Within r2SCAN meta-GGA, triclinic BaIn(BF4)F2 in No. 1 is found to have an atomic volume of 16.0 A^3/atom.

Within r2SCAN meta-GGA, monoclinic Nd5Ir2 in No. 15 is found to have an atomic volume of 28.9 A^3/atom.

Within r2SCAN meta-GGA, Hf5Mn4Ni in P4/mmm is found to have an atomic volume of 16.6 A^3/atom.

cubic Pt7Ga in No. 225 was studied in r2SCAN meta-GGA, where its atomic volume equals 15.1 A^3/atom.

monoclinic C6H20N2O8P2 in No. 14 was studied in r2SCAN+rVV10, where its atomic volume equals 7.9 A^3/atom. Experimentally, it has a volume of 8.25 Å³/atom (293 K, diffraction).

Within r2SCAN meta-GGA, tetragonal SmMnSi in No. 129 is found to have an atomic volume of 20.3 A^3/atom.

Within r2SCAN meta-GGA, orthorhombic Sc6RhCu2 in No. 71 is found to have an atomic volume of 19.5 A^3/atom.

Within r2SCAN+rVV10, monoclinic La6SbAs3P2 in No. 12 is found to have an atomic volume of 29.7 A^3/atom.

Within r2SCAN meta-GGA, hexagonal NaPd6Si4 in No. 187 is found to have an atomic volume of 15.1 A^3/atom.

triclinic AmV2(P2O7)2 in No. 2 was studied in r2SCAN+U, where its atomic volume equals 12.3 A^3/atom.

trigonal Ca2LuSe3 in No. 164 was studied in r2SCAN meta-GGA, where its atomic volume equals 24.4 A^3/atom.

Within r2SCAN+rVV10, triclinic C3H9Li2NO7S in No. 2 is found to have an atomic volume of 8.7 A^3/atom. In the lab, C3H9Li2NO7S (P-1) shows a volume of 9.17 Å³/atom (296 K, diffraction).

Cs2CdCr4O14·2H2O in P-1 was studied in r2SCAN meta-GGA, where its atomic volume equals 15.7 A^3/atom.

Within r2SCAN meta-GGA, orthorhombic FeCo6Ni5 in No. 71 is found to have an atomic volume of 10.8 A^3/atom.

orthorhombic Ba2AgAu3 in No. 69 was studied in r2SCAN meta-GGA, where its atomic volume equals 28.6 A^3/atom.

monoclinic Sr2Zn2Ge in No. 12 was studied in r2SCAN meta-GGA, where its atomic volume equals 27.1 A^3/atom.

monoclinic Rb2UI4Cl2 in No. 12 was studied in r2SCAN+U, where its atomic volume equals 41.3 A^3/atom.

Within r2SCAN meta-GGA, monoclinic Cs3NaTc2O8 in No. 12 is found to have an atomic volume of 20.2 A^3/atom.

Within r2SCAN meta-GGA, triclinic BaYMgNbO6 in No. 1 is found to have an atomic volume of 12.8 A^3/atom.

Ba2ZnPuS5 in Cmc21 was studied in r2SCAN+rVV10, where its atomic volume equals 25.8 A^3/atom.

Tl3Bi2SbSe6 in C2/m was studied in r2SCAN+rVV10, where its atomic volume equals 29.0 A^3/atom.

Cs2Mo2O7 in C2/m was studied in r2SCAN+rVV10, where its atomic volume equals 22.0 A^3/atom. Experiment gives Cs2Mo2O7 (P21/c) a volume of 19.39 Å³/atom (293 K, diffraction).

tetragonal Ba2Pt3AgBi4 in No. 115 was studied in r2SCAN+rVV10, where its atomic volume equals 26.5 A^3/atom.

triclinic C18H36B20Cu2 in No. 2 was studied in r2SCAN+rVV10, where its atomic volume equals 8.9 A^3/atom.